Pb2B5O9Br (Pnn2): theory against experiment

Volume. Calculations give 12.77 Å³/atom with r²SCAN. In the lab it is 12.67 Å³/atom (diffraction).